Calculated properties

revPBE+D3(BJ) gives the (110) surface of rutile GeO2 [P42/mnm] (12.5 Å film) a calculated VBM–CBM gap of 1.60 eV. In the lab, bulk GeO2 (rutile, P42/mnm) shows a band gap of 4.6 eV (single crystal, spectroscopic ellipsometry).
HSE06@PBE predicts that the (100) face of hafnium oxide [P42/nmc, No. 137] (8.9 Å film) has a calculated minimum direct energy gap of 4.952 eV. Experiment gives bulk HfO2 (monoclinic, P21/c) a smallest direct gap of 5.61 eV (powder, 300 K, diffuse reflectance).
r2SCAN gives Zn substituting for Al (next to 4 Ag, 1 Cu and 1 Ni) in NiAg2Cu2Al5 [Cm] (1 in 15) (remark: doubtful: it includes the strain energy of another functional's geometry) a ΔE_sub of 0.27 eV.
PBEsol predicts that the (10-10) face of wurtzite magnesium selenide (14.6 Å film) has an average nearest-neighbor distance of 2.529 Å, a z_max − z_min of the slab's atomic positions of 12.59 Å and a closest atom–atom distance of 2.448 Å.
PBEsol gives sodium lithium gallium sulfide (NaLiGa2S4) [I-4, No. 82] a density ρ of 2.848 g/cm^3, an average nearest-neighbor distance of 2.370 Å, a mean interatomic distance between sodium and its 4 nearest neighbouring atoms of 2.686 Å and a mean interatomic distance between lithium and its 4 nearest neighbouring atoms of 2.516 Å.
PBEsol predicts that the (001) face of Al2Ga2GeO8 [C2/m, No. 12] (22.9 Å film) has a calculated minimum direct energy gap of 1.488 eV.
PBE+D3(BJ) predicts that a sheet of In3GaSe3S [Cm] (1 layer) has an average nearest-neighbor distance of 2.545 Å, a distance between the outermost atomic planes of 5.305 Å, a lattice parameter along the a axis of 3.911 Å and a lattice parameter b of 6.784 Å.
HSE06 gives a sheet of 1T-SnSSe (4 layers) (remark: doubtful) an E_vac − E_CBM of 4.88 eV.
LDA gives the (110) face of rock-salt hafnium carbide (8.1 Å film) an average nearest-neighbor distance of 2.217 Å, a z_max − z_min of the slab's atomic positions of 6.367 Å and a closest atom–atom distance of 2.163 Å.
PBEsol gives the (100) face of W3VGe2Si6 [C2/m, No. 12] (3.9 Å film) an electron work function of 4.64 eV.
AM05 gives nickel platinum silicide (Ni2Pt4Si3) [Amm2, No. 38] a formation energy per atom of -0.64 eV atom⁻¹.
PBEsol gives Sb_{Te} in a sheet of molybdenum ditelluride (7.14% Sb) (remark: doubtful) an electron work function of 4.95 eV.
HSE06@PBE predicts that C_{N} (site 5 of 8) in Si5GeN8 [Pm, No. 6] (1 in 16) has a calculated widest band gap in the vicinity of the Fermi level of 3.035 eV, a calculated energy gap between occupied and unoccupied states of 1.875 eV, a net spin magnetic moment per cell of 1 μB and a max. atomic spin moment ms of 0.225 μB.
r2SCAN gives lanthanum ruthenium silicide (LaRuSi) [P4/nmm, No. 129] a lattice parameter along the a axis of 4.247 Å and a unit-cell edge length c of 7.183 Å. As measured, it has a = 4.211, c = 7.078 Å (diffraction).
r2SCAN+rVV10 predicts that the (100) face of titanium molybdenum ruthenium nitride (TiMo2RuN2) [Imm2, No. 44] (6.3 Å film) has an electronic density of states near the Fermi level (within about 0.2 eV) of 0.596 states/eV per atom.
r2SCAN gives the (001) face of titanium dioxide-B (6.3 Å film) an E_vac − E_CBM of 4.22 eV. Experiment gives TiO2 (rutile, P42/mnm) an electron affinity of 3.9 eV (approximate).
LDA predicts that a (010) film of TaWSi4 (about 8 Å thick ({001} on the underlying tetragonal axes), with Ge for the outermost Si) has an electron work function of 4.36 eV.
vdW-DF-C09 gives the (0001) face of indium gallium oxide (InGaO3) [R-3, No. 148] (14.1 Å film) (remark: doubtful: it includes the strain energy of another functional's geometry) a surface energy γ of 1.46 J/m².
PBEsol gives a neutral Ga vacancy in GaAl2 [C2/m] (36-atom cell) an electronic density of states near the Fermi level (within about 0.4 eV) of 0.395 states/eV per atom.
r2SCAN+D4 gives In2TeSe [R3m] a mean atomic volume of 32.9 Å^3/atom.
PBE gives α-quartz silica a formation energy per atom of -2.80 eV atom⁻¹. When SiO2 (P3121) is measured, the formation enthalpy is -910.7 kJ/mol, or -3.1463 eV/atom (α-quartz, 298 K).
mBJ predicts that In6P5As [C222, No. 21] has a calculated widest band gap in the vicinity of the Fermi level of 1.361 eV and a calculated energy gap between occupied and unoccupied states of 1.361 eV.
PBEsol predicts that the (111) face of L12 Pd3Lu (9.3 Å film) has a surface energy γ of 1.71 J/m².
r2SCAN gives Mo_{W} (next to 1 Ge and 9 Si) in W3GeSi5 [Fmm2, No. 42] (1 in 9) a ΔE_sub of -0.51 eV.